| Compound | Symmetry | Functional | Formation energy [eV per atom] | lab value |
|---|---|---|---|---|
| RbPuCl5 | C2/c | r2SCAN+U | -2.10 | - |
| trigonal Sr<sub>2</sub>YS<sub>3</sub> | No. 164 | DFT (r2SCAN) | -2.37 | - |
| CsPb2PuO6 | R3 | DFT (r2SCAN) | -1.85 | - |
| monoclinic Ca<sub>2</sub>AuGa | No. 11 | DFT (r2SCAN) | -0.65 | - |
| rhombohedral Mg<sub>2</sub>Co<sub>3</sub>Zn | No. 166 | DFT (r2SCAN) | -0.04 | - |
| Cs3Sn2(SO4)2Cl3 | C2/m | DFT (r2SCAN) | -1.77 | - |
| BaSrSi | Pnma | DFT (r2SCAN) | -0.47 | - |
| monoclinic Ba<sub>3</sub>CrZr<sub>2</sub>O<sub>9</sub> | No. 12 | r2SCAN+U | -3.31 | - |
| monoclinic CaCuAu<sub>11</sub> | No. 12 | DFT (r2SCAN) | -0.20 | - |
| tetragonal NiCu | No. 129 | DFT (r2SCAN) | 0.03 | - |
| tetragonal Ba<sub>2</sub>Cu<sub>3</sub>AuSb<sub>4</sub> | No. 115 | DFT (r2SCAN) | -0.57 | - |
| cubic LiZrPdTl | No. 216 | DFT (r2SCAN) | -0.46 | - |
| monoclinic Ba<sub>3</sub>LaNp<sub>2</sub>O<sub>9</sub> | No. 8 | DFT (r2SCAN) | -3.37 | - |
| tetragonal Ba<sub>2</sub>ZnIn<sub>3</sub>Al<sub>4</sub> | No. 115 | DFT (r2SCAN) | -0.34 | - |
| tetragonal Sc<sub>2</sub>Ru<sub>5</sub>Si<sub>3</sub> | No. 127 | DFT (r2SCAN) | -0.79 | - |
| CrFe4 | Fmmm | DFT (r2SCAN) | 0.10 | - |
| trigonal CaPtTeO<sub>6</sub> | No. 163 | DFT (r2SCAN) | -1.57 | - |
| monoclinic Sr<sub>7</sub>Re<sub>4</sub>O<sub>19</sub> | No. 12 | DFT (r2SCAN) | -2.57 | - |
| tetragonal LiCu<sub>3</sub>Br<sub>4</sub> | No. 121 | DFT (r2SCAN) | -0.68 | - |
| monoclinic Li<sub>2</sub>ZnSiSe<sub>4</sub> | No. 7 | DFT (r2SCAN) | -0.99 | - |
| cubic NaBaFeH<sub>6</sub> | No. 216 | DFT (r2SCAN) | -0.33 | - |
| MnIn2CrO6 | P1 | r2SCAN+U | -2.01 | - |
| monoclinic Fr<sub>5</sub>TlBr<sub>6</sub> | No. 12 | r2SCAN+rVV10 | -1.76 | - |
| La12Ni6Ga | Im-3 | DFT (r2SCAN) | -0.27 | - |
| trigonal RbPdInCl<sub>6</sub> | No. 149 | r2SCAN+rVV10 | -1.38 | - |
| K3Tl2InI6 | C2/m | r2SCAN+rVV10 | -1.15 | - |
| Zn2(AsO4)(OH) | Pnnm | DFT (r2SCAN) | -1.49 | formation enthalpy -1402 kJ/mol (powder, 298.15 K, acid-solution calorimetry in 5 N HCl) |
| monoclinic CsBaNbO<sub>4</sub> | No. 11 | r2SCAN+rVV10 | -2.83 | - |
| tetragonal niobium(IV) fluoride | No. 139 | r2SCAN+rVV10 | -3.25 | - |
| orthorhombic YTiS<sub>3</sub> | No. 62 | DFT (r2SCAN) | -1.98 | - |
| CaY2Ag6 | P6/mmm | DFT (r2SCAN) | -0.25 | - |
| C16H14N2O4 | P-1 | r2SCAN+rVV10 | -0.23 | - |